compound & symmetry & case & observed & functional & remark & net magnetic moment [μB/atom] \\
\hline
TbCoGa₅ & P4/mmm & +2.4% biaxial strain parallel to (100) & - & PBE & - & 0.82 \\
Nb₃Cr₂N₅ & C2/m & - & - & r2SCAN & - & 0.56 \\
Sc₂Ir₅CoB₂ & P4/mbm & - & saturation moment per atom = 0.12 μB (polycrystal, Faraday balance) & PBE & - & 0.29 \\
ThCr2Si2-type LaCo₂P₂ & - & - & net moment = 0.184 μB/atom (at 2 K, from Arrott plots of the magnetisation, on a single crystal) & PBEsol & - & 0.15 \\
Fe₄In₃C₂ & P4/mmm & - & - & PBE & - & 0.73 \\
Fe₂As & P4/nmm & - & - & PBE & - & 0.00 \\
CoNi₆Cu & P4/mmm & - & - & PBE & - & 0.65 \\
Hf2TiCrN4 & P2/m & -1.5% biaxial strain in the (100) plane & - & PBEsol & - & 0.14 \\
MnSnTa₂O₈ & C2/m & +0.8% biaxial strain parallel to (100) & - & PBEsol & - & 0.42 \\
NbMo₂ReS₈ & P6̄m2 & +0.8% biaxial strain parallel to (0001) & - & PBE+D3(BJ) & - & 0.04 \\
Mn2AlAs & P21 & - & - & PBE & - & 0.98 \\
Y₁₀FeTl₃ & P6₃/mmc & - & - & PBE & - & 0.00 \\
MnBi₂S₄ & - & isolated sheet, +0.5% in-plane biaxial strain & - & PBEsol & - & 0.71 \\
FeNiO2 & C2/m & +1% uniaxial strain along [010], other dimensions held & - & RPBE & - & 0.00 \\
CrCo₃Ge₂O₈ & Imma & - & - & PBE+U & - & 0.86 \\
Fe₉PtPdNi & Amm2 & - & - & PBEsol & - & 2.03 \\
Ba2Eu2As2O & Cmce & - & - & PBE+U & - & 2.00 \\
NaVPO5 & C2/c & spins ferromagnetic & - & r2SCAN & - & 0.12 \\
Sr₂OsGaO₆ & Fm3̄m & - & - & r²SCAN+D3(BJ) & not the ground state & 0.30 \\
Li₇Mn₄CoO₁₂ & C2 & +2% biaxial strain in (001), no Poisson relaxation & - & PBEsol & not the ground state & 0.58 \\
Mn₃NiSi₂O₈ & Imma & - & - & r2SCAN & - & 0.21 \\
CoO₂ & - & isolated sheet, uniaxial strain of +3.2% in the sheet plane, transverse to the shortest primitive vector, no Poisson relaxation & - & PBEsol & - & 0.33 \\
cubic Laves phase DyAl₂ & - & - & saturation moment per atom = 3.03 μB (C15) & RPBE & - & 1.71 \\
Sr5V2Mn3O15 & P1 & - & - & PBE+U & - & 0.04 \\